formula & space group & case & measured & functional & result \\
\hline
Sc6SiGeC2 & Fm-3m & - & - & HSE03 & computed band gap 0.00 eV \\
rhombohedral Cu3La2Ru & #166 & - & - & PBEsol & ρλ figure of merit for basal-plane transport 12.06 10⁻¹⁶ Ω m²; c-axis resistivity–mean free path product 18.84 10⁻¹⁶ Ω m²; Poisson's ratio (Voigt–Reuss–Hill average) 0.386; longitudinal sound speed in the polycrystalline material 3.974 km/s; speed of sound (shear waves, polycrystal) 1.712 km/s; elastic Debye temperature θD 222.3 K \\
KTaO3 & Pm-3m & - & smallest direct gap 4.35 eV (single crystal, spectroscopic ellipsometry) & LAK & computed minimum direct band gap 3.515 eV \\
tetragonal As4Cd2GeSi & #82 & - & - & r2SCAN+SOC & cell volume per atom 24.6 Å3/atom \\
KTlO2 & P-3m1 & - & - & r²SCAN & density 7.140 g/cm^3; mean distance to the closest neighbouring atom 2.436 angstrom; unit cell dimension a 3.404 angstrom; c-axis lattice parameter 6.385 angstrom; average of the 6 shortest interatomic distances from the Tl site 2.325 angstrom \\
MoGeAs & P3212 & - & - & BEEF-vdW & mean density of states in a window of roughly ±0.2 eV centred on EF 0.715 states/eV per atom \\
orthorhombic silver sesquioxide & #43 & (100) in-plane biaxial strain of -1% & - & r²SCAN & energy difference ΔE with respect to the unstrained lattice 1.383 meV/atom; mean in-plane stress σ∥ (positive = tensile) -1.792 GPa \\
Cs2H2S & I4/mmm & - & - & PBEsol & orientationally averaged electronic relative permittivity εr,∞ 3.948; n∞ (orientational average) 1.987; refractive index difference ne − no 0.084 \\
L12 Pt3Sn & #221 & (111) in-plane biaxial strain of -0.5% & - & MACE-MPA-0 (machine-learned potential) & frequency of the lowest Γ-point optical mode (negative values denote imaginary frequencies) 80.41 1/cm \\
monoclinic Ga2SeTe & #6 & - & - & PET-OMAD-S+D3(BJ) (machine-learned potential) & cell volume per atom 25.4 Å3/atom \\
hexagonal As2CdRb2Zn & #187 & - & - & r²SCAN & density 4.513 g/cm^3; mean distance to the closest neighbouring atom 2.934 angstrom; unit cell dimension a 4.418 angstrom; c-axis lattice parameter 10.85 angstrom; average of the 3 shortest interatomic distances from the As site 2.551 angstrom \\
orthorhombic H2PtRb & #63 & - & - & PBEsol+SOC & computed band gap 0.00 eV \\
monoclinic Pb6S5Te & #12 & - & - & r²SCAN & ΔHf -0.64 eV atom⁻¹ \\
monoclinic N3ScZr2 & #12 & - & - & GAM & cell volume per atom 12.1 Å3/atom \\
trigonal AlGa7S8 & #156 & +1% strain along the [11-20] axis, no transverse cell relaxation & - & r2SCAN+rVV10 & energy difference ΔE with respect to the unstrained lattice 0.815 meV/atom; uniaxial stress (tension positive) 1.200 GPa \\
In2BBi3 & Cm & - & - & PBEsol & average of the 5 shortest interatomic distances from the B site 2.519 angstrom \\